DFT results

| formula | symmetry | case | measured | functional | remark | result |
|---|---|---|---|---|---|---|
| orthorhombic In₇P₃As₃Sb | Imm2 | +3.38% shear strain between [100] and [001] | - | AK13 | - | calculated smallest direct gap 0.698 eV |
| C28H12F4N4O2S2 | P-1 | at 4 GPa | - | LMBJ | - | calculated smallest direct gap 0.626 eV |
| Sr4ZnCdSi4O2S12 | P-4 | +3% uniaxial strain along [100], other dimensions held | - | HSE06 | - | calculated smallest direct gap 4.338 eV; hole mass (harmonic mean over directions) 3.768 m_e; energy relative to the unstrained cell 5.099 meV/atom; uniaxial stress, positive in tension 2.312 GPa |
| triclinic ZnSnGePAs | P1 | -2% biaxial strain in the (001) plane | - | HSE06 | - | calculated smallest direct gap 0.679 eV |
| CdHgS2 | Pna21 | - | - | HSE06 | - | calculated smallest direct gap 1.289 eV; hole mass (harmonic mean over directions) 0.311 m_e |
| triclinic C₁₅H₁₀O₂ | P-1 | - | - | non-SCC DFTB+LJ (tight binding) | - | calculated smallest direct gap 2.481 eV |
| rhombohedral diantimony trisulfide | R-3c | - | Sb2S3 (Pnma): smallest direct gap = 1.72 eV (single crystal, direct, optical absorption) | PBEsol | doubtful: it relaxed to a cell whose proportions differ from the given one's by over 8% | calculated smallest direct gap 0.846 eV |
| rhombohedral ordered Cd₀.₆Zn₀.₄Te | R3m | - | Cd0.6Zn0.4Te (alloy, F-43m): band gap = 1.84 eV (film, 4.5 K, exciton photoluminescence plus binding energy) | WC | - | calculated smallest direct gap 0.746 eV |
| CuNbO3 | R-3 | - | CuNbO3 (C2/m): smallest direct gap = 2.09 eV (powder, diffuse reflectance) | evGW0@r2SCAN | - | calculated smallest direct gap 1.891 eV; median energy of the optical transitions 3.415 eV |
| Na2LiSbSe4 | I-4 | - | - | HSE06 | - | calculated smallest direct gap 2.633 eV; hole mass (harmonic mean over directions) 2.353 m_e; median energy of the optical transitions 6.100 eV |
| trigonal Cd₃ZnS₂Se₂ | P3m1 | - | - | WC | - | calculated smallest direct gap 0.539 eV |
| Ca5B3O9F | Cm | - | - | PBEsol | - | calculated smallest direct gap 4.258 eV |